With GGA-PBEsol, we obtain for Ga2S3 [Fddd] a softest optical mode frequency at q = 0 (negative if unstable) of -41.81 cm^-1.
With LDA, we obtain for AsSeCl [C2/m] a computed Eg^dir of 1.338 eV.
With r²SCAN+D3(BJ), we obtain for Bi2Sb2S3Se3 [R3m] an average electron effective mass of 0.22 m_0.
Calculations on Ga4CO4 [I-4] with HSE yield a computed Eg^dir of 3.533 eV.
With r²SCAN, we obtain for HgTe [P4_2/mnm] (under biaxial strain of +0.5% in the (001) plane) an ε⊥ (normal to the (001) plane) of -0.436 %.
Calculations on InNi4Lu [F-43m] with LDA yield a mean atomic volume of 13.1 A^3/atom.
Calculations on AlBNAs [R3m] (under biaxial strain of -2% in the (11-20) plane) with r²SCAN yield a strain energy Es of 12.81 meV atom⁻¹ and a ⟨σ∥⟩ (tension positive) of -8.387 GPa.
In the lab, unstrained NbSiAs (P4/nmm) shows a band gap of 0 eV (a metal, no gap). With r²SCAN, we obtain for NbSiAs [P4/nmm] (under biaxial strain of -3% in the (110) plane) a computed band-gap energy of 0.00 eV.